Simulation summary

Compound & Symmetry & Case & Method & Remark & Result & measured \\
\hline
rutile VO$_{2}$ & P4$_{2}$/mnm & - & SCAN & - & electronic DOS in a window of about ±0.2 eV centered on the Fermi energy 0.461 states/eV per atom; degree of spin polarisation around E$_{F}$ 100 %; largest on-site spin moment 1.135 Bohr magnetons & - \\
FeCoNi & I4mm & - & EAM (force field) & - & bulk modulus 155 GPa & FeCoNi (alloy, Fm-3m): bulk modulus = 177 GPa (from single-crystal sound velocities) \\
Si5C3Ge2 & R3m & - & PW91 & doubtful: it includes the strain energy of another functional's geometry & formation energy 0.30 eV/atom & - \\
W3MoSe8 & Pmm2 & +1.6% uniaxial strain along [100] & rev-vdW-DF2 & - & volume per atom 20.8 Å^3/atom & - \\